With DFT-PBEsol, we obtain for AuPd2In in P3m1 a bulk modulus B of 142 GPa.

With DFT-PBE, we obtain for rock-salt PbSe in Fm-3m, No. 225 (at 8 GPa) a bulk modulus B of 80 GPa. In the lab, PbSe (cubic, Fm-3m) at ambient pressure shows a bulk modulus of 47.7 GPa (from single-crystal elastic constants).

Calculations on LiH in Fm-3m with DFT-PBEsol yield a bulk modulus B of 37 GPa. As measured, LiH (Fm-3m) has a bulk modulus of 31.3 GPa (single crystal, 298 K, natural Li isotopes, adiabatic).

With MACE-MPA-0 (machine-learned potential), we obtain for YAlNAs in P3m1, No. 156 a bulk modulus B of 80 GPa.

With DFT-PBEsol, we obtain for PbCN2 in R-3m a bulk modulus B of 64 GPa.

Calculations on ordered ZnS0.5Te0.5 in P3m1, No. 156 (+2% biaxial strain in the (0001) plane) with DFT-PBEsol yield a bulk modulus B of 53 GPa.

With DFT-PBEsol, we obtain for zinc-blende ZnS a bulk modulus B of 78 GPa. Experiment gives ZnS (F-43m) a bulk modulus of 77.1 GPa (cubic).

With MACE-MPA-0 (machine-learned potential), we obtain for MoCo2Ag in P4/mmm, No. 123 a bulk modulus B of 179 GPa.

With DFT-PBEsol, we obtain for Tl in P6_3/mmc, No. 194 (at 1 GPa) a bulk modulus B of 42 GPa. As measured, Tl (P63/mmc) at ambient pressure has a bulk modulus of 35.9 GPa (298 K, isothermal).

With PET-OMat-S (machine-learned potential), we obtain for Ga2PAs in R-3m (on the lattice of Al2PAs) a bulk modulus B of 101 GPa.

Calculations on Zr2TaC2N in P-3m1 with PET-OMAD-S (machine-learned potential) yield a bulk modulus B of 252 GPa.

Calculations on anatase TiO2 with DFT-PBEsol yield a bulk modulus B of 190 GPa. In the lab, it shows a bulk modulus of 179 GPa (anatase, single crystal, 298 K, high-pressure single-crystal X-ray diffraction).